First-principles data

PBEsol run on monoclinic zirconium platinum silicide ZrPt3Si4 (Pm), +1.5% biaxial strain in the (001) plane finished: near-Fermi-level density of states (DOS, window half-width ≈ 0.2 eV) = 0.511 states/eV per atom, strain energy E_s = 2.949 meV per atom, ⟨σ_∥⟩ (tension positive) = 1.885 GPa
rev-vdW-DF2 run on HfMoN2 (P-6m2), at 10 GPa finished: near-Fermi-level density of states (DOS, window half-width ≈ 0.2 eV) = 0.302 states/eV per atom, mean magnitude of the group velocity on the Fermi surface = 2.475 10⁵ m/s
r2SCAN run on hexagonal molybdenum phosphide MoP (P6_3/mmc) finished: near-Fermi-level density of states (DOS, window half-width ≈ 0.2 eV) = 0.401 states/eV per atom
WC run on α-Sn, -0.75% biaxial strain in the (001) plane finished: near-Fermi-level density of states (DOS, window half-width ≈ 0.2 eV) = 0.075 states/eV per atom
PBEsol run on tetragonal AgCuIn4 intermetallic (I422), +1% uniaxial strain along [001] finished: near-Fermi-level density of states (DOS, window half-width ≈ 0.2 eV) = 0.392 states/eV per atom, strain energy E_s = 0.349 meV per atom, uniaxial normal stress (compression negative) = 0.399 GPa
revTPSS run on monoclinic WTi3Si2Ge2 (Pm) finished: near-Fermi-level density of states (DOS, window half-width ≈ 0.2 eV) = 0.498 states/eV per atom
LAK run on MgY2NiCu (Cmmm) finished: near-Fermi-level density of states (DOS, window half-width ≈ 0.2 eV) = 0.669 states/eV per atom
PBE run on bcc Fe, +3% biaxial strain in the (001) plane, other dimensions held finished: near-Fermi-level density of states (DOS, window half-width ≈ 0.2 eV) = 1.079 states/eV per atom, mean magnitude of the group velocity on the Fermi surface = 3.457 10⁵ m/s, maximum atom-resolved spin moment = 2.462 Bohr magnetons; vs experiment: unstrained Fe (Im-3m): ordered moment 2.2 μB (for Fe, neutron scattering)